Simulation summary

Within GGA-PBE, the (001) surface of monoclinic AlNbO4 (C2/m) (12.4 Å film) is found to have a mean nearest-neighbour (NN) spacing of 1.874 Å, a vertical distance between the film's topmost and bottommost nuclei of 10.85 Å and a shortest interatomic distance of 1.795 Å.
Within MACE-MPA-0 (machine-learned potential), an In-for-Sn substitution (InSn) in Cs4Au7Sn2 (R-3m, rhombohedral) (1 in 4) is found to have an energy of substitution of 0.28 eV.
Within MACE-MPA-0 (machine-learned potential), Mg3Se2S (Cmc21, orthorhombic) is found to have a θD from the mean sound velocity of 279.6 K.
ordered Sc0.5In0.5N (C2/m, monoclinic) was studied in GGA-PBE, where its Hill-averaged shear modulus GH equals 107.5 GPa and its E_Hill equals 269.4 GPa.
A neutral O vacancy (VO) in ZnO (36-atom cell) was studied in HSE06@PBE, where its computed largest energy gap near the Fermi level equals 2.531 eV and its computed HOMO-LUMO gap equals 2.531 eV. Experimentally, undoped ZnO (P63mc) has a band gap of 3.2 eV (300 K).
ω-WB2 was studied in GGA-PBEsol, where its density of electronic states g(E) within roughly 0.4 eV on either side of the Fermi level equals 0.271 states/eV per atom.
A (111)-oriented surface of antifluorite Ir2P (6.5 Å film) was studied in GGA-PBE, where its surface energy γ equals 1.83 J m⁻².
Within GGA-PBEsol, AgO4I (I-42m, tetragonal) is found to have a computed band-gap energy of 0.32 eV. As measured, AgO4I (I41/a) has an optical gap of 1.69 eV (powder, direct, UV-vis diffuse reflectance).
Within GGA-PBE, a (100)-oriented surface of YNi2Si2 (I4/mmm, tetragonal) (7.9 Å film) is found to have a work function of 4.19 eV.
A neutral W vacancy (VW) in NbWS3Te (P3m1, trigonal) (24-atom cell) was studied in PBE+D3(BJ), where its density of electronic states g(E) within roughly 0.4 eV on either side of the Fermi level equals 0.804 states/eV per atom.
Within rVV10, a neutral Bi vacancy (VBi) in PbFCl-type BiOBr (24-atom cell) is found to have a mean radial shift ⟨Δr⟩ of the defect's first neighbours (negative if inward) of 0.233 Å and a largest displacement of a host atom of 0.234 Å.
A neutral O vacancy (next to 1 Hf and 2 Zr) in Hf2ZrTiO8 (Pm) (24-atom cell) was studied in HSE06, where its computed largest energy gap near the Fermi level equals 3.533 eV and its computed HOMO-LUMO gap equals 0.831 eV.
A (101)-oriented surface of MnSi2 (I4/mcm, tetragonal) (7.2 Å film) was studied in GGA-PBE (remark: doubtful), where its work function equals 4.65 eV.
Within r²SCAN, a (110)-oriented surface of LiInO2 (I41/amd, tetragonal) (4.6 Å film) is found to have a surface energy γ of 1.77 J m⁻².
Within LDA, zinc-blende HgSe (F-43m) is found to have a compression modulus of 58 GPa. In the lab, it shows a bulk modulus of 50 GPa.
A neutral Mo vacancy (VMo) (next to 3 Se and 3 Te) in ordered MoSe0.5Te1.5 (P3m1, trigonal) (24-atom cell, from the pure elements) was studied in GGA-PBE (remark: doubtful: it includes the strain energy of another functional's geometry), where its defect formation energy equals 3.44 eV.
Within r²SCAN, ordered PdGe0.5Si0.5 (Pmc21, orthorhombic) is found to have a density of electronic states g(E) within roughly 0.2 eV on either side of the Fermi level of 0.229 states/eV per atom.
A free-standing 2D crystal of 3R-MoS2 (R3m, rhombohedral) (3 layers) was studied in PBE+D3(BJ) (remark: doubtful), where its EA equals 4.16 eV. Measurements on MoS2 (P63/mmc) find an electron affinity of 4 eV.
Within GGA-PBE, a Bi-for-Se substitution (BiSe) in a sheet of TaSe2 (1 in 24) is found to have an energy of substitution of 1.82 eV.
A (010)-oriented surface of Ga3As2Sb (Imm2, orthorhombic) (18.8 Å film) was studied in r2SCAN+rVV10 (remark: doubtful: it includes the strain energy of another functional's geometry), where its surface energy γ equals 0.82 J m⁻².
A neutral O vacancy (VO) (next to 4 La) in La2Sn2O7 pyrochlore (44-atom cell, from the pure elements) was studied in GGA-PBE (remark: doubtful: it includes the strain energy of another functional's geometry), where its defect formation energy equals 7.09 eV.
Within r2SCAN+D3(BJ), an Al-for-Si substitution (AlSi) in ordered Ge0.5Si0.5O2 (C2221, orthorhombic) (1 in 4) is found to have a total magnetization of the cell of 1 μ_B and a maximum local spin moment of 0.175 μ_B.
B2 AlIr (Pm-3m, cubic) was studied in GGA-PBE (remark: doubtful), where its density of electronic states g(E) within roughly 0.4 eV on either side of the Fermi level equals 0.268 states/eV per atom.
A free-standing 2D crystal of Ga6SeS5 was studied in MACE-MPA-0 (machine-learned potential) (remark: doubtful: the cell and its end members may not have kept one structure), where its mixing enthalpy ΔH_mix with respect to GaSe and GaS in the same 2D structure equals 4.010 meV per atom.
Within r²SCAN, La2MnCoSi2 (P-4m2, tetragonal) (remark: doubtful) is found to have a density of electronic states g(E) within roughly 0.4 eV on either side of the Fermi level of 0.785 states/eV per atom.
A free-standing 2D crystal of B3P2N (Cmcm, orthorhombic) (1 layer) was studied in HSE06, where its EA equals 3.18 eV.
Within LAK, an I-for-S substitution (IS) (4-fold site) in Co9S8 (I4/mmm, tetragonal) (1 in 16) (remark: doubtful: it includes the strain energy of another functional's geometry) is found to have an energy of substitution of 2.44 eV.
Within r²SCAN, a (11-20)-oriented surface of ZrTiNbN3 (P3m1, trigonal) (4.6 Å film) (remark: doubtful: it includes the strain energy of another functional's geometry) is found to have a surface energy γ of 2.70 J m⁻².
Within GGA-PBE, As substituting for S in S (P3221) (1 in 27) is found to have a computed largest energy gap near the Fermi level of 0.771 eV and a computed HOMO-LUMO gap of 0.725 eV. In experiments on undoped S (Fddd), the band gap is 2.5 eV.
ordered ZnSn0.75Ge0.25O3 (Cm, monoclinic) was studied in MACE-MPA-0 (machine-learned potential), where its E_f equals -1.54 eV atom⁻¹.
ordered Hf0.5Zr3.5C3N (C2/m, monoclinic) was studied in r²SCAN, where its mean bond length at the N site for 6-fold coordination equals 2.340 Å and its mean bond length at the C site for 6-fold coordination equals 2.336 Å.
Within GGA-PBEsol, a (110)-oriented surface of B1 ZrN (4.8 Å film) is found to have a surface energy γ of 2.98 J m⁻².